Calculated properties

* hexagonal BaAu2(10-11) surface [P6/mmm, hexagonal]: RPBE adsorption energy of H by RPBE 0.266 eV, adsorption energy of CO by RPBE -0.17 eV, adsorption energy of H less that of CO by RPBE 0.43 eV
* orthorhombic CdAlSbTe [Pmn21, orthorhombic]: DFT-HSE06 calculated least direct gap 1.84 eV
* calcite-type FeBO3 [R-3c]: DFT-HSE06 calculated band gap 3.7 eV
* sulvanite Cu3VS4 [P-43m]: DFT-HSE06 calculated band gap 2.0 eV; vs experiment: optical gap = 1.3 eV (at an unstated temperature, by infrared absorption)
* triclinic AlSb2Se2Cl4 [P-1, triclinic]: r2SCAN+rVV10 shear modulus 5 GPa, Young's modulus 14 GPa
* Pd6Ag3Sb [C2/m]: DFT-r2SCAN formation energy -0.2 eV/atom
* tellurite (tellurium dioxide): r2SCAN+rVV10 formation energy -1.1 eV/atom; vs experiment: formation enthalpy = -77.1 kcal/mol (tellurite)
* tetragonal Cd4ZnTe5 [I-4, tetragonal], Vac_Te defect: the study of a defect (r2SCAN+rVV10, against HSE06's band edges) defect's formation energy in mid-gap, under the growth that favours it 1.73 eV
* orthorhombic bismuthyl nitrate [Aem2, orthorhombic]: r2SCAN+rVV10 bulk modulus 41 GPa
* orthorhombic UCrC2 [Pnma, orthorhombic]: DFT-r2SCAN volume 12 Å³/atom
* orthorhombic TiV2C [Cmcm, orthorhombic], dilute solid solution of bromine: DFT-r2SCAN heat of solution of Br on C's site 1.20 eV, heat of solution of Br on C's site at saturation 3.15 eV, change of volume by one atom of Br on C's site 12.2 Å³
* monoclinic Mg4ZnSe5(301) surface [P21, monoclinic]: DFT-r2SCAN surface energy 0.5 J/m2
* orthorhombic WMoB [Fmmm, orthorhombic]: DFT-r2SCAN volume 12 Å³/atom
* monoclinic AgCdInSe3 [Cm, monoclinic]: r2SCAN+rVV10 shear modulus 13 GPa, Young's modulus 35 GPa
* orthorhombic Hf2ZnAl5(201) surface [Pbam, orthorhombic]: DFT-r2SCAN work function 4.5 eV
* zinc-blende cadmium selenide: DFT-r2SCAN density 5.51 g/cm³, energy above competing phases -415 meV/atom, cohesive energy 2.56 eV/atom; vs experiment: density = 5.674 g/cm³ (sphalerite); CdSe (P63mc): cohesive energy = 484 kJ/mol (heats of formation)